At the AM05 level, the point defect W_{Cr} in CrTi2MoN4 in P3m1, #156 (1 of 4 replaced) shows an average DOS within approximately ±0.4 eV of the Fermi level of 0.562 states/eV per atom.

At the HSE level, Ca2Hf3O8 in C2/m, #12 (remark: doubtful: it includes the strain energy of another functional's geometry) shows a formation energy of -3.6 eV/atom.

At the optPBE-vdW level, a neutral V vacancy (6-fold site) in V9W4 in R-3m (52-atom cell, V-rich) (remark: doubtful: it includes the strain energy of another functional's geometry) shows an E_f of 1.9 eV.

At the r2SCAN+D3(BJ) level, the neutral point defect Se_{Te} (site 3 of 3) in Hf2TaSe3Te3 in P3m1, #156 (cell size N_atoms = 36) shows a mean outward relaxation of the nearest neighbours around the defect of -0.048 angstrom and a maximum change in position of a host atom of 0.049 angstrom.

At the r2SCAN+D3(BJ) level, AsP5 in Cm, #8 shows a formation energy of 0.0 eV/atom.

According to r²SCAN, Ni5Cu6 in C2/m has a formation energy of 0.0 eV/atom.

According to r²SCAN, TiNb3Al6Pt6 in Pmm2 has an average distance between Ti and its 12 nearest neighbours of 2.782 angstrom.

At the r²SCAN level, Sc4Ru3Si (110) in P4/mmm, #123 (9.1 Å thick) shows a WF of 4.1 eV.

According to OFR2, CaBi2O4 in C2/m (remark: doubtful: it includes the strain energy of another functional's geometry) has a formation energy of -1.8 eV/atom.

According to HSE, the neutral point defect v_{Ni} in CaSc4NiO8 in R3m, #160 (cell size N_atoms = 56) (remark: doubtful) has a theoretical largest energy gap near the Fermi level of 2.326 eV.

At the GGA-PBEsol level, the point defect Lu_{Y} in YRuAl11 in C2/m, #12 (1 of 4 replaced) shows an average DOS within approximately ±0.4 eV of the Fermi level of 0.420 states/eV per atom.

At the r²SCAN level, TiCo2Al in Imm2, #44 (remark: doubtful: it includes the strain energy of another functional's geometry) shows a formation energy of -0.3 eV/atom. Experiment gives TiCo2Al (Fm-3m) a formation enthalpy of -220 kJ/mol, or -0.57 eV/atom (powder, 298 K, high-temperature direct synthesis calorimetry).

According to r2SCAN+D3(BJ), WS2 in R-3m has a unit-cell edge length a of 3.205 angstrom, a density of 7.657 g/cm3, an average nearest-neighbor distance ⟨dNN⟩ of 2.416 angstrom and an average distance between W and its 6 nearest neighbours of 2.416 angstrom. Measurements on WS2 (P63/mmc) find a density of 7.51 g/cm³.

According to r²SCAN, the point defect Pd_{Au} (site 1 of 2) in AuAg2 in P-62m, #189 (1 of 9 replaced) has an average DOS within approximately ±0.4 eV of the Fermi level of 0.269 states/eV per atom.

According to r²SCAN, Pd4Sn (100) in Fdd2, #43 (9.6 Å thick) has a theoretical band gap of 0.0 eV.

At the r2SCAN+SOC level, the point defect Cu_{In} in D019 Ti3In in P63/mmc, #194 (Cu doping level: 16.7%) shows an average DOS within approximately ±0.4 eV of the Fermi level of 1.218 states/eV per atom.

According to HSE, Sr3Ni3Ga4 (11-20) in R3m, #160 (20.5 Å thick) has a theoretical band gap of 0.0 eV.

According to AM05, the (110) surface of TiTcCoSn in F-43m (4.3 Å film) has an average DOS within approximately ±0.2 eV of the Fermi level of 1.171 states/eV per atom, a near-EF spin polarization of -26.83 % and a largest atomic spin magnetic moment of 0.389 μB.

At the SevenNet-l3i5 (machine-learned potential) level, Pd3RhNi in Cm, #8 shows a formation energy of 0.1 eV/atom.

At the r²SCAN level, the point defect In_{Sn} (next to 4 Au and 2 Sb) in AuSn3Sb2 in I4/mmm, #139 (1 of 15 replaced) shows an average DOS within approximately ±0.4 eV of the Fermi level of 0.439 states/eV per atom.

At the r²SCAN level, Nb5SiAs2 in I4/mcm, #140 shows an average DOS within approximately ±0.4 eV of the Fermi level of 0.513 states/eV per atom.

At the N12 level, Ni2Zr2Ge3 in Cmcm, #63 (remark: doubtful: it includes the strain energy of another functional's geometry) shows a formation energy of -0.8 eV/atom.

According to GGA-PBEsol, Fe3PtNi2 (110) in P4/mmm, #123 (7.3 Å thick) (remark: doubtful) has a near-EF spin polarization of -63.83 %.

According to HSE, the neutral point defect C_{N} (next to 6 Ta) in Ta3V2CN4 in P-6m2, #187 (cell size N_atoms = 40) has an average DOS within approximately ±0.4 eV of the Fermi level of 0.349 states/eV per atom.

According to BEEF-vdW, LuAuSi (11-20) in P-6m2, #187 (8.5 Å thick) has a WF of 4.4 eV.

According to GGA-PBEsol, the neutral point defect v_{Te} (next to 3 Hf) in a sheet of Hf2NbTe6 (cell size N_atoms = 27) has a WF of 4.8 eV.

At the r2SCAN+SOC level, Sn substituting for Ti in TiS in P63/mmc (1 in 18) shows an energy of substitution of 5.0 eV.

At the HSE level, the point defect Cu_{Au} (next to 11 Au and 1 Ir) in IrAu8 in I4/mmm, #139 (Cu doping level: 6.25%) shows an average DOS within approximately ±0.4 eV of the Fermi level of 0.384 states/eV per atom.

At the r2SCAN+rVV10 level, Ba2Cu2HfS5 (010) in C2/m, #12 (7.8 Å thick) shows a valence band maximum below the vacuum level of 4.3 eV.

According to r²SCAN, a neutral Zn-on-Mg antisite in MgZn2S3 in I-4m2 (30-atom cell, from the pure elements) has an E_f of 1.3 eV.

According to r2SCAN+SOC, ZrFeRhGa (110) in F-43m, #216 (4.3 Å thick) has an average DOS within approximately ±0.2 eV of the Fermi level of 0.652 states/eV per atom, a largest atomic spin magnetic moment of 2.552 μB and a magnitude of the largest atomic orbital magnetic moment of 0.048 μB.

At the r²SCAN level, the point defect S_{Cl} (site 1 of 2) in FrAuCl3 in I4/mmm, #139 (1 of 24 replaced) shows a unit-cell edge length a of 7.601 angstrom, a cell length c of 11.03 angstrom, an average distance from the dopant site to its nearest neighbor of 2.199 angstrom and a per-atom volume change ΔV/V0 of 0.500 %.